Q: What does optB86b-vdW give for GeC (R-3m)?
A: The directionally averaged hole effective mass (harmonic mean) is 0.282 m₀.

In experiments on Al (Fm-3m), the C44 is 28.4 GPa (fcc, single crystal, 298 K), the Poisson's ratio is 0.33 (cast), the longitudinal speed of sound is 6.42 km/s (polycrystal, 295 K), the transverse speed of sound is 3100 m/s (fcc, 293 K) and the Debye temperature is 394 K (moderate-temperature value).
Task: estimate the GGA-PBEsol result for Al (aluminum).
Answer: c44 39.72 GPa, ν_H 0.313, longitudinal acoustic velocity (polycrystalline average) 6.855 km/s, transverse wave speed c_T in a polycrystalline solid 3.576 km/s and elastic-constant Debye temperature T_D 470.9 K